DFT results

Sc2ZnPb in P4/mmm, +4.5% uniaxial strain along [100]
functional: PET-OMat-S (machine-learned potential)
remark: without LO-TO splitting
highest zone-center phonon: 215 cm-1

KF in Fm-3m, -2% uniaxial strain along [001]
functional: PBEsol
remark: without LO-TO splitting
highest zone-center phonon: 217 cm-1
lab value: unstrained KF (Fm-3m): highest zone-centre phonon 185.8 cm⁻¹

FeB-type HfSi
functional: PET-OMAD-S (machine-learned potential)
remark: without LO-TO splitting
highest zone-center phonon: 395 cm-1

S in P3221, +1.5% biaxial strain in the (0001) plane, other dimensions held
functional: r2SCAN+D3(BJ)
remark: without LO-TO splitting
highest zone-center phonon: 508 cm-1
lab value: unstrained S (Fddd): highest zone-centre phonon 476.8 cm⁻¹ (vibrational spectroscopy below 20 K)

wurtzite CdS in P63mc, -2.4% uniaxial strain along [11-20]
functional: LDA
remark: without LO-TO splitting
highest zone-center phonon: 310 cm-1
lab value: CdS (F-43m): highest zone-centre phonon 246 cm⁻¹ (film, 4.1 nm, 100 K, in situ resonant Raman)

WO3 in Pm-3m, +2% biaxial strain in the (110) plane
functional: PBEsol
remark: without LO-TO splitting
highest zone-center phonon: 587 cm-1

trigonal CdHgSTe in P3m1, in the HgZnSTe lattice
functional: PBEsol
remark: without LO-TO splitting
highest zone-center phonon: 300 cm-1

orthorhombic HfO₅Se in Pnma
functional: SevenNet-l3i5 (machine-learned potential)
remark: without LO-TO splitting
highest zone-center phonon: 966 cm-1